compound & space group & case & theory & remark & result & experimental value \\
\hline
monoclinic ScYGe$_2$O$_7$ & C2 & - & MACE-MPA-0+D3(BJ) (machine-learned potential) & - & V/N 13.3 Å³ per atom & - \\
monoclinic Ni$_5$Co$_5$Fe$_2$ & C2/m & -0.5% biaxial strain in the (010) plane & EAM (force field) & - & V/N 11.1 Å³ per atom & - \\
rhombohedral In$_4$SbAs$_3$Si$_4$S$_4$ & R3m & - & GGA-PBEsol & - & electronic DOS in a window of about ±0.4 eV centered on the Fermi energy 0.064 states/eV per atom & - \\
Pd2NiGe4 & R-3m & - & SevenNet-l3i5 (machine-learned potential) & - & elastic constant C$_{44}$ 29.79 GPa; ν$_{VRH}$ 0.424; longitudinal wave velocity of the polycrystalline aggregate 4.030 km/s; transverse wave speed c$_T$ in a polycrystalline solid 1.464 km/s; Debye temperature (elastic) 194.1 K & - \\
orthorhombic Sn$_2$HfGeO$_8$ & Cmmm & - & WC & - & calculated minimum vertical band gap 1.792 eV & - \\
orthorhombic Fe$_{11}$Si & Cmmm & at 3 GPa & r2SCAN meta-GGA & - & calculated band gap 0.00 eV & - \\
orthorhombic ZrPbO$_3$ & Amm2 & +4.5% shear strain between [100] and [010] & GW (G0W0@HSE06) & - & calculated minimum vertical band gap 4.250 eV & - \\
trigonal ordered RePtSe$_{2.5}$Te$_{1.5}$ & P3m1 & - & DFT-LDA & - & magnetization M 0.17 Bohr magnetons per atom & - \\
rhombohedral VAg$_3$Sc$_3$Te$_8$ & R$\bar{3}$m & - & PBEsol+DMFT & - & calculated band gap 0.00 eV & - \\
triclinic C$_{20}$F$_{14}$N$_4$ & P$\bar{1}$ & at 3 GPa & HSE06+D3 & - & V/N 10.8 Å³ per atom & - \\
rhombohedral Mg$_2$Cd$_5$Te$_7$ & R3m & -2.4% uniaxial strain along [0001], other dimensions held & HSE06 hybrid DFT & - & calculated minimum vertical band gap 1.892 eV & - \\
orthorhombic VTa$_2$HfO$_8$ & C222 & - & r2SCAN meta-GGA & - & electronic DOS in a window of about ±0.4 eV centered on the Fermi energy 0.307 states/eV per atom; DOS spin polarization near E$_F$ 83.97 %; max. atomic spin moment m$_s$ 2.407 μB & - \\
cubic Al$_3$Fe$_5$ & Im$\bar{3}$m & - & PBEsol+DMFT & - & calculated band gap 0.00 eV & - \\
MoPO5 & No. 15 & at p = 4 GPa & GGA-PBEsol & - & V/N 11.6 Å³ per atom & MoPO5 (Cc) at ambient pressure: volume 12.23 Å³/atom (300 K, diffraction) \\
tetragonal RhIrFe$_6$Ti$_8$ & I4/mmm & - & DFT-LDA & - & electronic DOS in a window of about ±0.4 eV centered on the Fermi energy 0.877 states/eV per atom; DOS spin polarization near E$_F$ 11.67 %; max. atomic spin moment m$_s$ 0.311 μB & - \\
IrS2 & P42/mnm & - & TM & - & electronic DOS in a window of about ±0.2 eV centered on the Fermi energy 0.886 states/eV per atom & - \\
YMnC2 & Cmcm & spins parallel & r2SCAN meta-GGA & - & magnetization M 0.47 Bohr magnetons per atom & - \\
orthorhombic OsP$_4$ & C222$_1$ & - & TASK & - & CBM effective mass 0.33 mₑ & - \\
MgGaAlSe3Te & P1 & - & r2SCAN meta-GGA & - & G$_H$ 19.56 GPa; VRH Young's modulus 49.66 GPa; ν$_{VRH}$ 0.270; longitudinal wave velocity of the polycrystalline aggregate 3.838 km/s; transverse wave speed c$_T$ in a polycrystalline solid 2.156 km/s & - \\
Ga2STe2 & Imm2 & - & r2SCAN meta-GGA & - & bulk elastic modulus 27 GPa & - \\
AlCd2AuTe4 & No. 121 & lattice parameters set to AgCd2AlTe4 values & GGA-PBEsol & - & calculated band gap 0.35 eV & - \\
Fe6AlGaSi4 & P6/mmm & - & r2SCAN meta-GGA & - & bulk elastic modulus 150 GPa & - \\
orthorhombic Sn$_2$PbSe$_3$ & Immm & +2.25% biaxial strain in the (001) plane & HSE06 hybrid DFT & - & V/N 28.8 Å³ per atom & - \\
tetragonal Au$_2$Ag$_5$ & I4/mmm & +2% biaxial strain in the (100) plane & GGA-PBEsol & doubtful: the k-mesh, or the interpolation on it, may be too coarse & electronic DOS in a window of about ±0.2 eV centered on the Fermi energy 0.250 states/eV per atom & - \\
Mg2CdGeO4 & Cm & - & DFT-LDA & doubtful: it includes the strain energy of another functional's geometry & E$_{form}$ -2.01 eV per atom & - \\
tetragonal SrZrO3 & I4/mcm & at 12 GPa & GGA-PBEsol & doubtful & direction-averaged hole mass m$_h$ (harmonic mean) 0.826 mₑ & - \\
NaSn2Te3 & Immm & - & GGA-PBEsol & - & E$_{form}$ -0.42 eV per atom & - \\
tetragonal AgRbC$_2$ & P4$_2$/mmc & on the lattice of CsAgC2 & GGA-PBEsol & - & G$_H$ 11.09 GPa; VRH Young's modulus 28.35 GPa; elastic constant C$_{11}$ 139.8 GPa; elastic constant C$_{12}$ 1.42 GPa; elastic constant C$_{13}$ 2.08 GPa & - \\
orthorhombic AuPt$_3$ & Cmmm & - & r2SCAN-L & - & electronic DOS in a window of about ±0.2 eV centered on the Fermi energy 1.218 states/eV per atom; mean Fermi velocity ⟨v$_F$⟩ 3.755 10⁵ m/s & - \\
orthorhombic CTe$_2$ & Pbcn & - & HSE06+D3 & - & calculated minimum vertical band gap 1.596 eV; direction-averaged hole mass m$_h$ (harmonic mean) 0.491 mₑ & - \\
MgIn2 & I4/mmm & +4.5% uniaxial strain along [110] & GGA-PBEsol & without LO-TO splitting & maximum zone-center phonon frequency (no LO-TO splitting) 183 cm⁻¹ & - \\
orthorhombic CuV$_5$C$_2$ & Immm & - & HSE06 hybrid DFT & - & calculated band gap 0.00 eV & - \\